Calculated properties

Task: estimate the r2SCAN meta-GGA result for cinnabar (mercuric sulfide) (remark: doubtful).
Answer: directionally averaged lattice thermal conductivity κ$_{L}$ at room temperature 0.937 W/mK, κ$_{ph}$(300 K) perpendicular to the c axis 0.754 W/mK, phonon thermal conductivity along the c-axis at room temperature 1.303 W/mK and isotropic average of the lattice thermal conductivity tensor at room temperature in the absence of isotopic disorder 0.944 W/mK

Task: estimate the PET-MAD-S 1.6 (machine-learned potential) result for CuBiS2 [Pnma] (at 3 GPa).
Answer: directionally averaged lattice thermal conductivity κ$_{L}$ at room temperature 2.758 W/mK and isotropic average of the lattice thermal conductivity tensor at room temperature in the absence of isotopic disorder 2.764 W/mK
Measurements on CuBiS2 (Pnma) at ambient pressure find a thermal conductivity of 0.5 W/(m K) (300 K).

Task: estimate the GGA-PBEsol result for BaO (barium monoxide) [P6$_{3}$/mmc] (remark: doubtful: two programs disagree under PBEsol).
Answer: directionally averaged lattice thermal conductivity κ$_{L}$ at room temperature 6.338 W/mK, κ$_{ph}$(300 K) perpendicular to the c axis 5.481 W/mK, phonon thermal conductivity along the c-axis at room temperature 8.052 W/mK and isotropic average of the lattice thermal conductivity tensor at room temperature in the absence of isotopic disorder 6.354 W/mK
In the lab, BaO (Fm-3m) shows a thermal conductivity of 3 W/(m K) (300 K, experimental value quoted from Landolt-Börnstein) and a thermal conductivity of 2.3 W/(m K) (300 K).

Task: estimate the r2SCAN meta-GGA result for zinc-blende ZnSe (under uniaxial strain of +1% in the [110] direction).
Answer: directionally averaged lattice thermal conductivity κ$_{L}$ at room temperature 18.18 W/mK and isotropic average of the lattice thermal conductivity tensor at room temperature in the absence of isotopic disorder 19.32 W/mK
In the lab, unstrained ZnSe (sphalerite, F-43m) shows a thermal conductivity of 19 W/(m K).